First-principles data

* Hf6Ga2CN (Fm-3m): r2SCAN total magnetic moment per atom 0.00 μB per atom
* vacancy-ordered double perovskite Cs2PtI6: r2SCAN+rVV10 atomic volume 40.4 Å³ per atom; vs observed: volume = 40.73 Å³/atom (diffraction)
* sodium aluminum iodide (Na4Al3I13) (R3m): PBE formation enthalpy -0.93 eV atom⁻¹
* NaGd3As2S2 (R-3m): r2SCAN+rVV10 (remark: the magnetic order is undecided) largest site-resolved magnetic moment 7.03 μB, μ0M 0.42 T, FM stabilisation energy against the most favourable competing order 0.0 meV per magnetic atom
* AlSiTe (R-3m): r2SCAN+rVV10 formation enthalpy -0.29 eV atom⁻¹
* scandium osmium carbide (Sc3OsC4) (Immm): PBE theoretical density 6.67 g cm⁻³, decomposition energy (negative if stable) -2 meV/atom, E_coh per atom 6.97 eV atom⁻¹, N(EF) 0.32 per eV per atom
* scandium ruthenium arsenide (ScRuAs) (P-62m): r2SCAN+rVV10 K0 173 GPa
* magnesium nickel oxide (Mg3NiO4) (Pm-3m): r2SCAN+rVV10 formation enthalpy -2.59 eV atom⁻¹
* Ba3SrSnTeS4 (P4/nmm): r2SCAN calculated band-gap energy 0.23 eV
* iron vanadium oxide (FeVO3) (R-3), element: V: PBEsol+U+V average U value from linear response theory 6.23 eV, mean linear-response V (metal–ligand) 1.19 eV, d-state share of the valence band edge calculated with PBEsol+U+V 49 %
* Rh2IrSb3Te3 (P21): HSE06 calculated minimum direct energy gap 0.74 eV
* Sc6TeO12 (R-3): r2SCAN shear modulus of elasticity 85 GPa, elastic modulus (E) 220 GPa
* MnCoB (Pmma): r2SCAN formation enthalpy -0.38 eV atom⁻¹
* Y2CI2 (R-3m): HSE06 calculated band-gap energy 1.17 eV
* orthorhombic LaTaO4: r2SCANh formation enthalpy -3.54 eV atom⁻¹
* zirconium mercury arsenide (ZrHgAs2) (P-4m2): r2SCAN atomic volume 28.5 Å³ per atom
* TlAu2SeBr (P2_1/m): HSE06 calculated minimum direct energy gap 1.70 eV
* yttrium tantalum bromide (YTaBr8) (I-4): r2SCAN+rVV10 formation enthalpy -1.32 eV atom⁻¹
* lithium titanium oxide (Li2TiO3) (P3_112): r2SCAN atomic volume 8.5 Å³ per atom; vs observed: Li2TiO3 (C2/c): volume = 8.86 Å³/atom (diffraction)
* lutetium indium oxide (Lu4In2O9) (C2/m): HSE06 total magnetic moment per atom 0.00 μB per atom
* B20 MnSi (P2_13): PBE formation enthalpy -0.45 eV atom⁻¹; vs observed: formation enthalpy = -60.7 kJ/mol (298 K)
* nickel manganese fluoride (NiMn2F6) (P-31m): r2SCAN formation enthalpy -2.63 eV atom⁻¹
* BaCoSiO4 (Cc): PET-OMat, harmonic (on a structure that the potential relaxed and DFT didn't) minimum optical mode frequency at Γ from a machine-learning force field (MLFF, imaginary modes negative) 38 1/cm, maximum phonon frequency at Γ from a machine-learned interatomic potential (no NAC) 943 1/cm, MLIP-predicted frequency of the softest cell-doubling mode (negative for an unstable mode) -22 1/cm, frequency of the most unstable phonon mode with a machine-learned interatomic potential (negative, or 0 if all modes are stable) -22 1/cm, phonon ω_max (MLIP) 944 1/cm
* NaF2(BF4) (P-1): DD-r2SCANH bandgap difference (lowest direct − fundamental, DD-r2SCANH) 0.06 eV
* K2NiS2 (Immm): r2SCAN+rVV10 formation enthalpy -1.04 eV atom⁻¹
* sodium rhodium hydride (NaRh2H6) (Fm-3m): r2SCAN formation enthalpy -0.11 eV atom⁻¹
* lithium aluminum sulfide (LiAlS2) (R-3m): r2SCAN theoretical density 2.56 g cm⁻³, decomposition energy (negative if stable) 71 meV/atom, E_coh per atom 4.17 eV atom⁻¹
* Ra2SnBr3Cl3 (P21/c): HSEsol calculated band-gap energy 4.28 eV
* intermetallic ScMn6GaPb5 (Pmm2): r2SCAN total magnetic moment per atom 0.05 μB per atom
* Cs2GaSbBr6 (R-3): HSE06 calculated band-gap energy 0.64 eV
* cobalt manganese selenide (CoMnSe2) (R3m): r2SCAN+rVV10 total magnetic moment per atom 0.00 μB per atom
* CoCrO(AsO4) (C2/c): HSE06 calculated minimum direct energy gap 3.93 eV, theoretical density 4.78 g cm⁻³